With rigid-ion Morse (force field), we obtain for strontium titanate (R3m, rhombohedral) (ε<sub>biax</sub> = +0.75% in the (11-20) plane) (remark: doubtful) an E(ε) − E(0) of 1.475 meV/atom and a mean biaxial stress (tension positive) of 2.587 GPa.
Calculations on M'-yttrium tantalate (under 5 GPa pressure) with PBE0@PBE yield a calculated energy gap of 6.62 eV. When YTaO4 (P2/c) is measured, the optical gap is 5.1 eV (at an unstated temperature, from absorption and luminescence, on a powder).